DFT results

[DFT-r2SCAN] Co3PdGe2Si2 [Pm]: mean atomic volume = 13.0 Å³/atom
[rigid-ion Morse (force field)] ordered ZrGe0.5Si0.5O4 [I-4], +1.2% [110] uniaxial strain: mean atomic volume = 10.3 Å³/atom
[DFT-PBEsol] Fe-Pd-Ni compound Fe2PdNi9 [Cmmm]: mean atomic volume = 10.9 Å³/atom
[EAM (force field)] Pt-Ni-Cu compound Pt3NiCu8 [Pmmm], +0.75% [100] uniaxial strain: mean atomic volume = 11.8 Å³/atom
[EAM (force field)] titanium [Fm-3m]: mean atomic volume = 17.9 Å³/atom [observed: Ti (P63/mmc): volume = 17.64 Å³/atom (diffraction)]
[GFN1-xTB (tight binding)] ordered Ge0.125Si0.875 [R3], (0001) biaxial strain, ε = +0.8%: mean atomic volume = 20.7 Å³/atom
[AM05] titanium cobalt nickel silicide TiCoNiSi6 [P3m1]: mean atomic volume = 13.9 Å³/atom
[DFT-PBE] ordered K0.75Na0.25CuMoN2 [I-4m2], under 1.5 GPa pressure: mean atomic volume = 16.1 Å³/atom
[PET-OMat-S (machine-learned potential)] SnSi5C6 [P3m1]: mean atomic volume = 11.4 Å³/atom
[PET-MAD-S 1.6 (machine-learned potential)] MoNbCSi [R3m]: mean atomic volume = 13.5 Å³/atom
[DFT-PBEsol] Hf3TiO8 [Amm2]: mean atomic volume = 10.5 Å³/atom
[DFT-PBE] FeCoNi2B4 [Pm], -1.2% uniaxial strain along [100]: mean atomic volume = 7.9 Å³/atom
[DFT-r2SCAN] tin dioxide [C2/c]: mean atomic volume = 16.2 Å³/atom [observed: SnO2 (P42/mnm): volume = 11.92 Å³/atom (diffraction)]
[PBE+D3(BJ)] TaSbCl [P3m1], under 8 GPa pressure: mean atomic volume = 19.3 Å³/atom
[SevenNet-0 (machine-learned potential)] Ni3Mn3AsP2 [P-6], (0001) biaxial strain, ε = -1.2%: mean atomic volume = 11.8 Å³/atom
[PET-OMat-S (machine-learned potential)] Mn-Pt-Ni compound MnPtNi2 [Cmmm] (remark: not the ground state): mean atomic volume = 12.8 Å³/atom